First-principles data

| crystal | symmetry | measured | method | result |
|---|---|---|---|---|
| LaAg | Pm-3m | C44 = 20.9 GPa (270 K, elastic constant measurement), Debye temperature = 125 K (cubic, calorimetric) | GGA-PBEsol | elastic stiffness c44 23.93 GPa; Poisson's ratio (Voigt–Reuss–Hill average) 0.389; speed of sound (longitudinal, polycrystalline) 3.156 km/s; vt (polycrystal) 1.347 km/s; Debye temperature ΘD from the average sound velocity 152.2 K |
| Ba2CuO2I | R-3m | - | PET-OMAD-S (machine-learned potential) | elastic stiffness c44 10.72 GPa; Poisson's ratio (Voigt–Reuss–Hill average) 0.355; speed of sound (longitudinal, polycrystalline) 3.382 km/s; vt (polycrystal) 1.605 km/s; Debye temperature ΘD from the average sound velocity 179.1 K |
| Cs2HgO2 | I4/mmm | - | PET-OMAD-S (machine-learned potential) | elastic stiffness c44 8.48 GPa; Poisson's ratio (Voigt–Reuss–Hill average) 0.319; speed of sound (longitudinal, polycrystalline) 2.477 km/s; vt (polycrystal) 1.277 km/s; Debye temperature ΘD from the average sound velocity 141.2 K |
| InAuPdSn | P3m1 | - | SevenNet-0 (machine-learned potential) | elastic stiffness c44 17.09 GPa; Poisson's ratio (Voigt–Reuss–Hill average) 0.431 |
| TaMo2CN2 | P3m1 | - | PET-MAD-S 1.6 (machine-learned potential) | elastic stiffness c44 148.1 GPa; Poisson's ratio (Voigt–Reuss–Hill average) 0.248; speed of sound (longitudinal, polycrystalline) 6.662 km/s; vt (polycrystal) 3.854 km/s; Debye temperature ΘD from the average sound velocity 581.8 K |
| MgHgS2 | P-4m2 | - | PET-MAD-S 1.6+D3(BJ) (machine-learned potential) | elastic stiffness c44 24.17 GPa; Poisson's ratio (Voigt–Reuss–Hill average) 0.376; speed of sound (longitudinal, polycrystalline) 3.999 km/s; vt (polycrystal) 1.784 km/s; Debye temperature ΘD from the average sound velocity 207.9 K |
| scheelite-type PbWO4 | I41/a | - | GGA-PBEsol | elastic stiffness c44 23.20 GPa; Poisson's ratio (Voigt–Reuss–Hill average) 0.349; speed of sound (longitudinal, polycrystalline) 3.566 km/s; vt (polycrystal) 1.719 km/s; Debye temperature ΘD from the average sound velocity 234.2 K |
| Al3PAs2 | P3m1 | - | PET-OMAD-S (machine-learned potential) | elastic stiffness c44 32.31 GPa; Poisson's ratio (Voigt–Reuss–Hill average) 0.280; Vickers hardness predicted by an empirical model 5.610 GPa; speed of sound (longitudinal, polycrystalline) 6.084 km/s; vt (polycrystal) 3.362 km/s; Debye temperature ΘD from the average sound velocity 397.8 K |